Computed values

TeS2 (R-3m), +3.6% uniaxial strain along [11-20] by HSE06+D3 → theoretical band gap 0.42 eV
Ta3V2CN4 (P3m1, trigonal) by SevenNet-l3i5 (machine-learned potential) → elastic constant C11 457.3 GPa, elastic constant C12 270.8 GPa, elastic constant C13 174.1 GPa, elastic constant C33 649.8 GPa, elastic constant C44 -76.95 GPa
FeCo2AlC (P4/mmm, tetragonal) by DFT-LDA → density of states within about 0.2 eV of the Fermi level 0.957 states/eV per atom, spin polarisation near the Fermi level -15.53 %, largest spin moment on one atom 0.204 μB
Nb2PtPd (P4/mmm, tetragonal) by optB88-vdW → density of states within about 0.2 eV of the Fermi level 0.750 states/eV per atom
H2InCl5 (P1, triclinic) by rVV10 → bulk modulus 10 GPa
YZr3Al8 (P3m1, trigonal) by HSE06 hybrid DFT → density of states within about 0.4 eV of the Fermi level 0.311 states/eV per atom
PbZnTe2 (P-4m2, tetragonal) by r2SCAN meta-GGA → mean electron mass 0.80 electron masses
Cd2Zn3S3Se2 (R3m, rhombohedral) by GGA-PBEsol (remark: doubtful) → static permittivity 10.2
Ag4SiGeO6 (Cm, monoclinic) by GGA-PBEsol → density of states within about 0.4 eV of the Fermi level 0.270 states/eV per atom
YTaSbO (P4/nmm, tetragonal) by GGA-PBEsol → energy of formation -1.68 eV per atom
ScAlO3 (R3c, rhombohedral) by MACE-MPA-0 (machine-learned potential) → volume 10.0 Å³ per atom [measured: ScAlO3 (Pnma): volume = 9.30 Å³/atom (293 K, diffraction)]
Al2SSeTe (Cm, monoclinic), lattice fixed to that of Ga2SSeTe by DD-RSH-CAM → theoretical smallest direct gap 2.611 eV